Task: estimate the PBE+D3+SOC result for a nanosheet of Sn2Ge2Se5S3 (remark: doubtful: it includes the strain energy of another functional's geometry).
Answer: heat of formation -0.20 eV/atom

Q: What does DFT (PBE) give for tetragonal Zr2NiPtGe2 (P-4m2) (remark: doubtful: it includes the strain energy of another functional's geometry)?
A: The heat of formation is -0.87 eV/atom.

Task: estimate the LDA+SOC result for CuAu-type NaBi (remark: doubtful: it includes the strain energy of another functional's geometry).
Answer: heat of formation -0.32 eV/atom
Measurements on it find a formation enthalpy of -63.5 kJ/mol (powder).

Task: estimate the DFT-LDA result for trigonal Ag5In3 (P-3m1) (remark: doubtful: it includes the strain energy of another functional's geometry).
Answer: heat of formation 0.13 eV/atom

Q: What does MACE-MPA-0 (machine-learned potential) give for monoclinic YLaGe2O7 (C2)?
A: The heat of formation is -2.76 eV/atom.

Q: What does WC give for rhombohedral NaLiTaNbS6 (R3) (remark: doubtful: it includes the strain energy of another functional's geometry)?
A: The heat of formation is -0.96 eV/atom.

Q: What does PBE+D4 give for rhombohedral In2PAs (R3m) (remark: doubtful: it includes the strain energy of another functional's geometry)?
A: The heat of formation is -0.18 eV/atom.

Task: estimate the DFT-LDA result for Ni2InSb (Pmn21) (remark: doubtful: it includes the strain energy of another functional's geometry).
Answer: heat of formation -0.13 eV/atom

Task: estimate the PBEsol+D3(BJ) result for 2H-AlP (remark: doubtful: it includes the strain energy of another functional's geometry).
Answer: heat of formation -0.50 eV/atom
Experiment gives AlP (cubic, F-43m) a formation enthalpy of -164.4 kJ/mol (298 K).

Task: estimate the DFT-LDA result for monoclinic Ge8S4Te3Se (Cm) (remark: doubtful: it includes the strain energy of another functional's geometry).
Answer: heat of formation -0.18 eV/atom

Q: What does optB88-vdW give for WMoGeSi3 (Cm) (remark: doubtful: it includes the strain energy of another functional's geometry)?
A: The heat of formation is -0.12 eV/atom.

Task: estimate the DFT (PBE) result for rhombohedral Bi4SnGe3O14 (R-3m).
Answer: heat of formation -1.44 eV/atom

Task: estimate the DFT-LDA result for monoclinic Pt2S2SeTe (Cm).
Answer: heat of formation -0.46 eV/atom

Task: estimate the r2SCAN meta-GGA result for a nanosheet of Al2In3GaSe6.
Answer: heat of formation -0.73 eV/atom

Task: estimate the PBE+D3(BJ) result for trigonal VS2 (P-3m1).
Answer: heat of formation -0.98 eV/atom

Q: What does DFT (PBE) give for orthorhombic Fe3Ni2 (Fmmm)?
A: The heat of formation is 0.01 eV/atom.

Q: What does DFT-LDA give for rhombohedral Zr2N2ClBr (R3m)?
A: The heat of formation is -2.32 eV/atom.

Q: What does DFT-LDA give for hexagonal Y3ScB8 (P6/mmm) (remark: doubtful: it includes the strain energy of another functional's geometry)?
A: The heat of formation is -0.67 eV/atom.

Task: estimate the DFT (PBEsol) result for hexagonal K5AuAs2 (P6_3/mmc).
Answer: heat of formation -0.42 eV/atom

Task: estimate the DFT (PBE) result for orthorhombic Sn2Si2Ge3C (Fmm2).
Answer: heat of formation 0.26 eV/atom

Q: What does DFT (PBE) give for orthorhombic Mn2GaAl (Pmmm)?
A: The heat of formation is -0.21 eV/atom.

Task: estimate the MACE-MPA-0 (machine-learned potential) result for tetragonal Pb2Cd2SeS3 (I4/mmm).
Answer: heat of formation -0.48 eV/atom

Task: estimate the PBEsol+D3(BJ) result for icosahedral boron arsenide (B6As).
Answer: heat of formation -0.17 eV/atom

Task: estimate the DFT (PBEsol) result for rhombohedral Na2GeTeO6 (R3).
Answer: heat of formation -1.64 eV/atom

Task: estimate the DFT-LDA result for a nanosheet of monoclinic NbOBrI (C2) (1 layer thick) (remark: doubtful: it includes the strain energy of another functional's geometry).
Answer: heat of formation -1.76 eV/atom

Q: What does PET-OMat-S (machine-learned potential) give for monoclinic In3Ga2Al3PN7 (Cm)?
A: The heat of formation is -0.49 eV/atom.

Q: What does SevenNet-l3i5+D3(BJ) (machine-learned potential) give for rhombohedral ZnGeN2 (R3m)?
A: The heat of formation is -0.14 eV/atom.

Task: estimate the PBEsol+D3(BJ) result for monoclinic BiBr3 (C2/m) (remark: doubtful: it includes the strain energy of another functional's geometry).
Answer: heat of formation -1.00 eV/atom
In experiments on BiBr3 (P21/c), the formation enthalpy is -276 kJ/mol (298 K).

Q: What does PET-OMAD-S (machine-learned potential) give for tetragonal Na4SnS4 (P-42_1c)?
A: The heat of formation is -0.98 eV/atom.

Task: estimate the DFT (PBEsol) result for trigonal In4ScAlAs6 (P3m1) (remark: doubtful).
Answer: heat of formation -0.32 eV/atom

Task: estimate the DFT (PBEsol) result for trigonal LiFeSSe (P3m1) (remark: doubtful: it includes the strain energy of another functional's geometry).
Answer: heat of formation -0.46 eV/atom

Task: estimate the rVV10 result for orthorhombic W2MoSi6 (Fmmm) (remark: doubtful: it includes the strain energy of another functional's geometry).
Answer: heat of formation -0.23 eV/atom